Simulation summary

Calculations on AgCuZnGeTe4 in I-4 (+1.5% biaxial strain in the (001) plane) with r2SCAN+SOC yield a density of states within about 0.2 eV of the Fermi energy of 0.069 states/eV per atom.
Calculations on ZnNiO2 in Pmmm with rigid-ion Morse (force field) yield a bulk modulus of 192 GPa.
With HSE06, we obtain for CuNbO3 in C2/m (+1.5% equibiaxial strain in (100)) a computed energy gap of 2.4 eV. When unstrained CuNbO3 (C2/m) is measured, the band gap is 2.0 eV (approximate value).
With r²SCAN, we obtain for Ta2VSi2 in P4/mbm a density of states within about 0.2 eV of the Fermi energy of 0.633 states/eV per atom.
Calculations on Sr3ZnMg3Si2 in P-62m with TM yield a volume of 25 Å³/atom.
With r2SCANh, we obtain for ScBiS3 in R3c (+1.6% uniaxial strain along [1-100]) a volume of 24 Å³/atom.
Calculations on Ti2Rh2BiAs in P-4m2 with HSEsol yield a computed energy gap of 1.4 eV.
With PBE0, we obtain for Sb2O2S in Pnnm a computed energy gap of 1.8 eV.
Calculations on CsSrGaCl6 in P312 with MS-B86bl yield a m_e* of 1.20 m0.
With GW (G₀W₀@r2SCAN), we obtain for In4AlAs4Sb in R3m (+0.75% shear strain between [1-100] and [11-20]) (remark: doubtful: the result may have an error that comes from the set-up or the analysis) a computed energy gap of 0.5 eV.
Calculations on cubic ZrAl3 with vdW-DF3-opt1 yield a minimum optical phonon frequency ω_min at the Γ point (imaginary modes negative) of 206.8 cm^-1.
With rMS-RPBEl, we obtain for Cs2La2SSe3 in P3m1 (+1.5% biaxial strain in (0001), no Poisson relaxation) a computed direct gap E_g,dir of 3.032 eV.
With optB88-vdW, we obtain for Cu2SiO3 in Cmc21 (+1.6% biaxial strain in the (100) plane) a computed direct gap E_g,dir of 1.061 eV.
With r²SCAN, we obtain for Rh4IrPtCu6 in Cm a computed energy gap of 0.0 eV.
Calculations on AuAlS2 in P63/mmc with PBEsol yield an E_f of -0.7 eV per atom.
With PBEsol, we obtain for PtAg2In in I-4m2 (remark: doubtful: it relaxed to a cell whose proportions differ from the given one's by over 8%) a volume of 17 Å³/atom.
With r²SCAN, we obtain for GaAl3As2Sb2 in P-4m2 a m_e* of 0.13 m0.
With r²SCAN, we obtain for Na3GaP2O8 in C2/m a volume of 11 Å³/atom. Experimentally, Na3GaP2O8 (P-1) has a volume of 12.20 Å³/atom (293 K, diffraction).
With r²SCAN, we obtain for MgTe in F-43m (+2% uniaxial strain along [110]) a volume of 34 Å³/atom. Measurements on unstrained MgTe (P63mc) find a volume of 32.42 Å³/atom (diffraction).
With r²SCAN, we obtain for SrGe2BrCl5 in Cm (remark: doubtful: it includes the strain energy of another functional's geometry) an E_f of -1.4 eV per atom.
With PBEsol, we obtain for HfTiAsP in P-6m2 an elastic stiffness coefficient c33 of 246.4 GPa, an elastic stiffness coefficient c44 of 139.4 GPa, a Poisson's ratio (Voigt–Reuss–Hill average) of 0.244, a polycrystalline P-wave velocity of 5.662 km s⁻¹, a transverse sound velocity v_t of the polycrystalline aggregate of 3.293 km s⁻¹ and a Θ_D (elastic) of 422.9 K.
Calculations on RbBC in P6_3/mmc with WC yield an E_f of 0.4 eV per atom.
With HSE06, we obtain for Fe2IrZn in P4/mmm a computed energy gap of 0.0 eV.
With PET-OMAD-S (machine-learned potential), we obtain for Ca2AlGeP in P21/m a bulk modulus of 50 GPa.